Calculated properties

HSE06 hybrid DFT predicts that Li2CaMgAl2N4 in Pc has a calculated least direct gap of 4.43 eV.
Experimentally, MnGeN2 (Pna21) has a band gap of 2.5 eV (powder, diffuse reflectance) and a density of 5.15 g/cm³ (MgGeN2 type, orthorhombic, hydrostatic displacement in CCl4). HSE06 hybrid DFT gives orthorhombic MnGeN2 a calculated least direct gap of 3.23 eV, a calculated band gap with spin-orbit coupling of 2.81 eV, a density of 5.41 g/cm³ and an energy above competing phases of -150 meV/atom.
r2SCAN meta-GGA predicts that KCu3Rh6O12 in P-62m has a bulk modulus of 76 GPa.
a learned potential, on slabs that it relaxed and DFT didn't predicts that Ba11Ir4O24 in I4_1/a has a mean surface energy of the equilibrium shape, from slabs that a learned potential relaxed and DFT didn't of 0.90 J/m², a share of the equilibrium shape on its main form of face, from slabs that a learned potential relaxed and DFT didn't of 61 %, a flatness of the equilibrium shape, from slabs that a learned potential relaxed and DFT didn't of 1, an elongation of the equilibrium shape, from slabs that a learned potential relaxed and DFT didn't of 1.01 and a sphericity of the equilibrium shape, from slabs that a learned potential relaxed and DFT didn't of 0.94.
r2SCAN meta-GGA gives the (311) face of Os2TaIn in Fm-3m a surface energy of 2.78 J/m2.
r2SCAN+rVV10 gives ZnGaIO6 in P4_2nm a net magnetic moment of 0.00 μB/atom.
GGA-PBEsol predicts that Re3Al2Si4 in C2/m has a calculated band gap of 0.00 eV.
G₀W₀@r2SCAN predicts that Ba4Be3SiO6N2 in C2/m has a calculated band gap by G0W0 of 4.51 eV.
Measurements on RhBi2 (β) find a density of 11.6 g/cm³ (pycnometric). optB86b-vdW predicts that RhBi2 in P-1 has a density of 11.31 g/cm³, an energy above competing phases of -56 meV/atom and a states at Fermi level of 0.24 per eV per atom.
r2SCAN+rVV10 gives BaAc5Sb2Te3S in P4/mmm a formation energy of -1.80 eV/atom.
r2SCAN meta-GGA gives TiW2O6 in P2_1/c a bulk modulus of 250 GPa.
HSEsol predicts that La3ThW6O24 in P1 has a calculated band gap of 2.20 eV.
r2SCAN meta-GGA gives Li2GdSiN3 in C2/m a density of 4.97 g/cm³, an energy above competing phases of 81 meV/atom and a cohesive energy of 4.97 eV/atom.
r2SCAN meta-GGA predicts that BaSrTi2O6 in I4mm has a formation energy of -3.42 eV/atom.
HSE06+D3 predicts that Li2CdGeSeS3 in Pmn2_1 has a calculated least direct gap of 3.23 eV and a density of 3.71 g/cm³.
r2SCAN meta-GGA predicts that BaB4O7 in Pmn2_1 has a net magnetic moment of 0.00 μB/atom.
r2SCAN meta-GGA predicts that KLaPd2 in Pmmn has a formation energy of -0.47 eV/atom.
r2SCAN meta-GGA gives the (110) face of Cs2KGdH6 in Fm-3m a surface energy of 0.26 J/m2.
r2SCAN meta-GGA predicts that TaOsIrZn in F-43m has a bulk modulus of 279 GPa.
In the lab, PoO2 (Fm-3m) shows a formation enthalpy of -60 kcal/mol (298 K). r2SCAN+U predicts that PoO2 in Fm-3m has a formation energy of -1.12 eV/atom.
r2SCAN meta-GGA gives CoRu2Zn in P-6m2 a bulk modulus of 226 GPa.
r2SCAN meta-GGA gives V5WO12 in Cmmm a volume of 10.1 Å³/atom.
r2SCAN+rVV10 gives CsSc12Ga6Te12 in P-62m a formation energy of -1.18 eV/atom.
r2SCAN meta-GGA predicts that RbNaSi4O9 in R3 has a formation energy of -2.82 eV/atom.